Within hybrid DFT (HSE06), CsCeCuS3 (Cmcm) is found to have a calculated minimum vertical gap between the valence and conduction bands of 1.89 eV. weberite-type La₃TaO₇(101) (Cmcm, #63) was studied in DFT (r2SCAN), where its valence band maximum below the vacuum level equals 5.9 eV. Within DFT (r2SCAN), Ca5Sn3 (I4/mcm) is found to have a current spin polarization (I_maj − I_min)/(I_maj + I_min) of 0.0 %, a smallest unscreened plasma frequency for any polarisation direction of 0.92 eV, a plasma frequency maximized over polarization directions of 0.95 eV, a ρ × λ of 144.8 10⁻¹⁶ Ω m², a ρλ along the best axis of 120.7 10⁻¹⁶ Ω m² and a ρλ along the worst axis of 160.9 10⁻¹⁶ Ω m². Ra₂ZnSi (P6₃/mmc, #194) was studied in DFT (PBEsol), where its Allen–Dynes logarithmic average frequency equals 8.5 meV and its λ⟨ω²⟩ equals 62 meV². BaPbSi₂O₆ (Fm3̄m, #225) was studied in hybrid DFT (HSE06), where its calculated band-gap energy equals 2.8 eV. Experiment gives SrSiO3 (C2/c) a volume of 14.87 Å³/atom (293 K, diffraction). Within hybrid DFT (HSE06), strontium metasilicate (Pm3̄m, #221) is found to have a V/N of 10 A^3/atom. Within anisotropic Eliashberg theory in PBEsol, Heusler LiAg₂In (Fm3̄m, #225) is found to have a Tc (aniso. Eliashberg) of 0.1 K. Within r2SCAN+rVV10, TiGeTe₆ (C2/m, #12) is found to have a hole effective mass in the heaviest direction of 5.05 m0, a VB1–VB2 splitting at the VBM of 0.37 eV, a minimum energy separation to the next conduction band for states near the CBM of 0.30 eV, a minimum splitting between the top two valence bands near the VBM of 0.16 eV and a heaviest directional mass among electrons and holes of 5.05 m0. In experiments on BiCl3 (Pna21), the volume is 27.58 Å³/atom (diffraction). Within r2SCAN+D4, bismuth chloride (R3̄, #148) is found to have a V/N of 32 A^3/atom. SiAsH (Pnma, #62) was studied in HSE06+D3, where its heat of formation equals 0.0 eV/atom. Ti₇C (P3̄m1, #164) was studied in DFT (r2SCAN), where its V/N equals 16 A^3/atom. Within r2SCAN, from the Fermi surface, RuGaAl (P4/nmm, #129) is found to have a mean plasma energy ħω_p of 1.01 eV. Within DFT (PBEsol), anti-CdI2-type tantalum hemicarbide is found to have a ρph(300 K) along the most conductive axis of 12.94 μΩ-cm, a ratio of the resistivity along the least conductive direction to that along the most conductive of 1.23, a resistivity due to phonon scattering at 77 K, calculated with Ziman's formula of 1.99 μΩ-cm, a phonon-limited TCR at 300 K of 0.40 % per K, a Drude relaxation time at 300 K of 26.1 fs and an unscreened plasma energy ħω_p calculated with the PBEsol functional of 3.56 eV. Within PBEsol, from the optical spectrum, AuGa₂Al₃ (Cmcm, #63) (wavelength: 300, thickness: 10) is found to have a plasma frequency ωp of the free electrons of 6.74 eV. Within r2SCAN+rVV10, CaAuZn₂P₂ (P6₃/mmc, #194) is found to have a magnetic moment of 0.0 μ_B/atom. Zr₃C₂N (P3̄m1, #164) was studied in DFT (r2SCAN), where its heat of formation equals -1.4 eV/atom. NaTlCl₄ (I4₁/a, #88) was studied in DFT (r2SCAN), where its calculated density equals 3.81 g cm⁻³ and its cohesive energy equals 2.67 eV/atom. B2 HoZn was studied in PBEsol, Reuss's bound at 300 K, where its PBEsol Reuss bulk modulus KR at 300 K equals 66 GPa. Within r2SCAN+rVV10, KCd₄SbP₂ (R3̄m, #166) is found to have a heat of formation of -0.3 eV/atom. SrMg₂As₂ (P3̄m1, #164) was studied in r2SCAN+rVV10, where its frequency of the lowest-lying optic mode at the zone centre equals 111 1/cm and its maximum phonon frequency ω_max at Γ (with NAC) equals 304 1/cm. Within r2SCAN, of the electrons alone, niobium dioxyfluoride (P6̄m2, #187) is found to have a RI of 1.969 and a birefringence Δn of 0.465. PdCdSb (F4̄3m, #216) was studied in DFT (r2SCAN), where its flat-surface absorptance averaged over the solar spectrum equals 41 %, its plasmonic quality factor −ε1/ε2 at 633 nm equals 0.00, its reflectance at 633 nm equals 41 % and its daylight transmittance at a film thickness of 10 nm equals 32 %. Within hybrid DFT (HSE06), PTeBr₉ (Ima2, #46) is found to have a calculated band-gap energy of 2.1 eV. Within DFT (r2SCAN), CaPt2O4 (P42/mmc) is found to have a photon-energy span of the optically clear window above the lowest-lying plasmon mode of 0.05 eV, a width of the photon-energy interval showing hyperbolic behaviour of 0.43 eV, a C* of 42, a CIE L* of 70, a colour coordinate a* of -8 and a CIE 1976 colour parameter b* of 41.